DFT results

LaCoGe3 (I4mm)
functional: r2SCAN+D4
magnetic moment: 0.00 μB per atom

Sc₅Pb₃ (P6₃/mcm)
functional: PBE+D3
magnetic moment: 0.00 μB per atom

Mn2Mo3O8 (P63mc)
functional: BEEF-vdW
magnetic moment: 0.00 μB per atom

calcite-type VBO3 (R-3c)
functional: DFT (PBEsol)
magnetic moment: 0.40 μB per atom
measured: net moment 0.362 μB/atom (from static magnetisation)

CsGdHgSe₃ (Cmcm)
functional: r2SCAN+D3
remark: in its own antiferromagnetic order
magnetic moment: 0.00 μB per atom

Rh₂VSn (I4/mmm)
functional: DFT (PBEsol)
magnetic moment: 0.29 μB per atom

Magnéli phase V₄O₇
functional: HSE06+D3
remark: in its own antiferromagnetic order
magnetic moment: 0.00 μB per atom

pyrochlore KOs₂O₆
functional: optB88-vdW
magnetic moment: 0.00 μB per atom